Calculated properties

MACE-MPA-0 (machine-learned potential) predicts that trigonal Ge2V3C3Sn2 [P3m1] (remark: without LO-TO splitting) has a top zone-centre optical mode of 555 cm⁻¹.

GFN1-xTB (tight binding) predicts that CuPt-ordered GaP0.5As0.5 (-1.5% uniaxial strain along [0001]) (remark: without LO-TO splitting) has a top zone-centre optical mode of 314 cm⁻¹.

PBE+D3(BJ) gives tetragonal barium oxide [P4/nmm] (on the lattice of PbO) (remark: without LO-TO splitting) a top zone-centre optical mode of 440 cm⁻¹. Experiment gives unstrained BaO (Fm-3m) a highest zone-centre phonon of 146 cm⁻¹ (infrared TO mode).

GGA-PBEsol predicts that hexagonal SnNi2 [P6_3/mmc] (remark: without LO-TO splitting) has a top zone-centre optical mode of 262 cm⁻¹.

PET-OMat-S (machine-learned potential) predicts that hexagonal V2TaN3 [P-6m2] (remark: without LO-TO splitting) has a top zone-centre optical mode of 641 cm⁻¹.

SevenNet-l3i5 (machine-learned potential) gives rhombohedral InScO3 [R32] (remark: without LO-TO splitting) a top zone-centre optical mode of 588 cm⁻¹.

MS2 gives a two-dimensional structure of hafnium disulfide (+2.25% biaxial strain in its plane) (remark: without LO-TO splitting) a top zone-centre optical mode of 317 cm⁻¹.

PET-MAD-S 1.6 (machine-learned potential) gives tetragonal Ga3AuLa [I-4m2] (remark: without LO-TO splitting) a top zone-centre optical mode of 221 cm⁻¹.

GGA-PBE gives orthorhombic ordered Mg0.5Hg0.5F2 [Cmmm] (remark: without LO-TO splitting) a top zone-centre optical mode of 455 cm⁻¹.

PET-MAD-S 1.6 (machine-learned potential) gives Zr2SiAs [Pmn21] (remark: without LO-TO splitting) a top zone-centre optical mode of 340 cm⁻¹.

DFT-LDA gives CdCl2 [R-3m] (+1.5% shear strain between [0001] and [1-100]) (remark: without LO-TO splitting) a top zone-centre optical mode of 240 cm⁻¹.

PET-OMat-S (machine-learned potential) predicts that rhombohedral Ta2CSi [R-3m] (remark: without LO-TO splitting) has a top zone-centre optical mode of 668 cm⁻¹.